DFT results

- SrGa2Ge2 [P-3m1, no. 164]: PET-OMat-S (machine-learned potential) formation energy -0.3 eV atom⁻¹
- TiPd [P4/nmm]: r2SCAN meta-GGA (remark: doubtful: the average over energy may be far from the value at the Fermi level itself, and can even change the other way) density of states within about 0.2 eV of the Fermi energy 0.966 states/eV per atom
- Ga4AlN4As [I-4m2, no. 119], external pressure of 5 GPa: r2SCAN meta-GGA (V − V_0)/V_0 -2.951 %
- InGaSTe [P-3m1, no. 164], -1.5% (0001) biaxial strain: rVV10 energy difference ΔE with respect to the unstrained lattice 2.865 meV/atom, average in-plane stress (σ_xx + σ_yy)/2 (tensile > 0) -1.070 GPa
- Rb4K2Au4BrCl [Imm2, no. 44]: DFT (PBEsol) effective mass of electrons 0.33 m₀
- Ta5Rh2 [I4/mmm]: r2SCAN meta-GGA density ρ 15.59 g/cm3, mean nearest-neighbour (NN) spacing 2.711 Å, a-axis lattice constant 3.300 Å, lattice parameter c 21.73 Å, ⟨d_NN⟩ (Rh site, 14-fold coordination) 2.948 Å
- BeZnSe2 [I-42d, no. 122]: DFT-LDA cell volume per atom 19 Å3/atom
- VGa [Cmcm], +0.75% biaxial strain in the (001) plane: HSE06 hybrid DFT density of states within about 0.2 eV of the Fermi energy 0.243 states/eV per atom, mean Fermi speed 4.564 10⁵ m/s
- Sn2PbSiO8 [C2/m, no. 12], lattice fixed to that of Sn2GeSiO8: HSE06 hybrid DFT theoretical bandgap 3.2 eV
- Hg4Se3S [Amm2, no. 38], external pressure of 2 GPa: r2SCAN meta-GGA softest optical mode frequency at q = 0 (negative if unstable) -25.56 1/cm
- In3AlP3Sb [Pmm2, no. 25], +1% (100) biaxial strain: PET-OMat-S+D3(BJ) (machine-learned potential) softest optical mode frequency at q = 0 (negative if unstable) 58.33 1/cm
- double perovskite Cs2AgTlCl6: r2SCAN meta-GGA formation energy -1.5 eV atom⁻¹
- ZrZnAlIn [Pmmm, no. 47]: PET-OMat-S (machine-learned potential) ω_max(Γ) of the simulation cell 298.7 1/cm, E_mix (ref. ZrZnAl2 and ZrZnIn2, both P4/mmm) 27.63 meV/atom
- Pb3HgS3Te [Pmm2, no. 25]: DFT (PBEsol) cell volume per atom 27 Å3/atom
- AgTi [P-6m2, no. 187]: DFT (PBEsol) ρλ figure of merit for c-axis transport 37.97 10⁻¹⁶ Ω m²
- InGaAl2P4 [Cm], -3% biaxial strain in the (001) plane: r2SCAN+D3(BJ) direction-averaged optical dielectric constant 8.309, isotropically averaged refractive index n(λ → ∞) 2.883
- MgSnN2 [I-42d]: DFT (PBEsol) formation energy -0.4 eV atom⁻¹
- Ti3Te5Se [R3, no. 146]: r2SCAN+D3(BJ) density of states within about 0.2 eV of the Fermi energy 0.398 states/eV per atom
- Zr2TaNbGe2 [Immm, no. 71], -1.5% (001) biaxial strain: r2SCAN meta-GGA (remark: without LO-TO splitting) highest phonon wavenumber at q = 0 (without LO–TO splitting) 285 1/cm
- silicon phosphide [R-3m, no. 166]: rev-vdW-DF2 cell volume per atom 20 Å3/atom; vs measured: SiP (Cmc21): volume 20.64 Å³/atom (293 K, diffraction)
- BaCaNi [P21/m], +2% uniaxial strain along [100]: r2SCAN meta-GGA (remark: without LO-TO splitting) highest phonon wavenumber at q = 0 (without LO–TO splitting) 180 1/cm
- Hg5Cu [P4/mmm, no. 123]: DFT (PBEsol) cell volume per atom 21 Å3/atom
- BaPdSbO6 [P312, no. 149]: SevenNet-0 (machine-learned potential) incompressibility 78 GPa
- RbSrAs [P4/nmm, no. 129]: WC (remark: without LO-TO splitting) highest phonon wavenumber at q = 0 (without LO–TO splitting) 156 1/cm